{"formula": "TaW2MoP4", "sg": "Cm", "case": "+1.6% biaxial strain in the (001) plane, other dimensions held", "xc": "PET-OMAD-S (machine-learned potential)", "strain energy E_s [meV/atom]": 12.36, "mean in-plane stress (negative in compression) [GPa]": 8.258}
{"formula": "Na2SiO3 (sodium metasilicate)", "sg": "No. 36", "case": "+2.4% (010) biaxial strain, out-of-plane dimension fixed", "xc": "PBEsol", "strain energy E_s [meV/atom]": 6.001, "mean in-plane stress (negative in compression) [GPa]": 3.247}
{"formula": "Na3LiI4", "sg": "P-43m", "xc": "vdW-DF", "lowest optical phonon frequency at Γ (imaginary shown as negative) [cm^-1]": 40.31}
{"formula": "4H-zinc(II) sulfide", "case": "+1% equibiaxial strain in (0001)", "xc": "PET-OMat-S+D3(BJ) (machine-learned potential)", "strain energy E_s [meV/atom]": 1.823, "mean in-plane stress (negative in compression) [GPa]": 1.492}
{"formula": "Mo2S3Se", "sg": "P21/m", "case": "+1.2% biaxial strain in the (001) plane", "xc": "r²SCAN+D3(BJ)", "strain energy E_s [meV/atom]": 4.160, "mean in-plane stress (negative in compression) [GPa]": 3.122}
{"formula": "FePd", "sg": "No. 187", "xc": "PET-OMat-S (machine-learned potential)", "lowest optical phonon frequency at Γ (imaginary shown as negative) [cm^-1]": 126.1}
{"formula": "HfO8Zr3", "sg": "No. 25", "case": "+3% (001) biaxial strain, out-of-plane dimension fixed", "xc": "PBE", "strain energy E_s [meV/atom]": 33.76, "mean in-plane stress (negative in compression) [GPa]": 14.97}
{"formula": "HfZrTi2O8", "sg": "Pmm2", "xc": "r2SCAN", "computed lowest direct bandgap [eV]": 1.992}
{"formula": "RuS8Ta4", "sg": "No. 164", "xc": "MACE-MPA-0 (machine-learned potential)", "remark": "doubtful: it includes the strain energy of another functional's geometry", "ΔH_f [eV/atom]": -0.89}
{"formula": "KNaGeF6", "sg": "F-43m", "xc": "PBEsol", "ν_H": 0.275, "v_L (polycrystal) [km s⁻¹]": 4.475, "isotropic aggregate V_S [km s⁻¹]": 2.495, "Θ_D (elastic) [K]": 334.5}
{"formula": "KLaO6Ti2", "sg": "No. 38", "case": "under +1.12% shear between [100] and [001]", "xc": "PBE", "computed energy gap [eV]": 2.12}
{"formula": "alpha-quartz silicon dioxide", "case": "+1% equibiaxial strain in (0001)", "xc": "mBJ", "computed lowest direct bandgap [eV]": 8.592, "experiment": "unstrained SiO2 (P42/mnm): optical gap 8.75 eV (single crystal, 290 K, optical absorption threshold)"}
{"formula": "CuInSe2 (copper indium diselenide)", "sg": "No. 160", "case": "-1% uniaxial strain parallel to [11-20]", "xc": "PBEsol", "mean atomic volume [Å3/atom]": 23.9, "experiment": "unstrained CuInSe2 (I-42d): volume 24.26 Å³/atom (diffraction)"}
{"formula": "AsB2Fe4Ni", "sg": "No. 140", "xc": "PBE", "mean atomic volume [Å3/atom]": 10.0}
{"formula": "NaNbO3 (sodium niobium oxide)", "sg": "No. 160", "xc": "HSE06", "computed lowest direct bandgap [eV]": 4.838, "experiment": "NaNbO3 (Pbcm): smallest direct gap 4.45 eV (295 K, spectroscopic ellipsometry)"}
{"formula": "CaO6Ru2Sr", "sg": "No. 44", "case": "+0.75% uniaxial strain parallel to [100]", "xc": "r2SCAN", "distance from ruthenium to the furthest atom in its first coordination sphere [Å]": 1.999, "average transverse strain [%]": -0.215}
{"formula": "AlGaInO6Sc", "sg": "No. 146", "xc": "PBE", "mean atomic volume [Å3/atom]": 11.9}
{"formula": "GeNi2Si", "sg": "No. 26", "case": "-0.75% uniaxial strain parallel to [010]", "xc": "PBE", "computed energy gap [eV]": 0.00}
{"formula": "Sr2MgWO6", "sg": "I4/m", "case": "+1.6% uniaxial strain along [001]", "xc": "r2SCAN", "computed lowest direct bandgap [eV]": 3.370, "experiment": "unstrained Sr2MgWO6 (I4/m): optical gap 3.6 eV (at room temperature, from the onset of optical absorption)"}
{"formula": "Sr2RuSnO6", "sg": "I4/m", "case": "-0.5% uniaxial strain along [001]", "xc": "PBEsol", "magnetic moment [μ_B/atom]": 0.20}
{"formula": "CdS2TeZn2", "sg": "No. 44", "case": "lattice fixed to that of MgZn2S2Te", "xc": "PBE", "remark": "doubtful", "average ε_∞": 7.366, "n_avg (long-wavelength limit, mean over directions)": 2.714}
{"formula": "HfMoSe2Te2", "sg": "No. 10", "xc": "MACE-MPA-0 (machine-learned potential)", "ΔH_f [eV/atom]": -0.63}
{"formula": "In4SeS3", "sg": "Pm", "xc": "PBEsol+D3(BJ)", "remark": "doubtful: it includes the strain energy of another functional's geometry", "ΔH_f [eV/atom]": -0.58}
{"formula": "H2KO3PS", "sg": "No. 8", "case": "-0.5% equibiaxial strain in (010)", "xc": "GLLB-SC", "conduction-band effective mass [m_e]": 0.52}
{"formula": "Sc2InAl3N6", "sg": "Cm", "case": "-4.5% biaxial strain in the (001) plane", "xc": "r2SCAN", "mean atomic volume [Å3/atom]": 10.0}
{"formula": "Al3O9Sc2Y", "sg": "No. 65", "xc": "PBE", "distance from aluminum to the furthest atom in its first coordination sphere [Å]": 1.869}
{"formula": "NbSe8TiW2", "sg": "No. 156", "xc": "PBE+D3(BJ)", "mean atomic volume [Å3/atom]": 20.5}
{"formula": "Si2CN4", "sg": "Aea2", "case": "+2.4% biaxial strain in the (001) plane", "xc": "PW91", "mean atomic volume [Å3/atom]": 14.1}
{"formula": "MoO12W3", "sg": "No. 123", "case": "-3% uniaxial strain parallel to [100]", "xc": "PBEsol", "mean atomic volume [Å3/atom]": 13.4}
{"formula": "cubic magnesium stannide", "case": "lattice fixed to that of Mg2Pb", "xc": "PBEsol", "lowest optical phonon frequency at Γ (imaginary shown as negative) [cm^-1]": 178.3}
{"formula": "HfGeO4", "sg": "Cmmm", "case": "on the lattice of HfSnO4", "xc": "PBE", "remark": "doubtful", "average ε_∞": 5.462, "n_avg (long-wavelength limit, mean over directions)": 2.337}
{"formula": "O8Si3Zr", "sg": "No. 65", "xc": "LDA", "mean atomic volume [Å3/atom]": 8.8}